First-principles data

| formula | symmetry | case | theory | result | measured |
|---|---|---|---|---|---|
| AlV₄Se₈ | F-43m | - | WC | density of states within about 0.4 eV of the Fermi level 0.411 states/eV per atom; largest spin moment on one atom 1.174 μB | - |
| AlGa₃N₄ | P3m1 | uniaxial strain ∥ [0001]: +0.8% | DFT-LDA | calculated smallest direct gap 2.290 eV | AlGa3N4 (alloy, P63mc): band gap 3.95 eV (film, 106 nm, 300 K, spectroscopic ellipsometry) |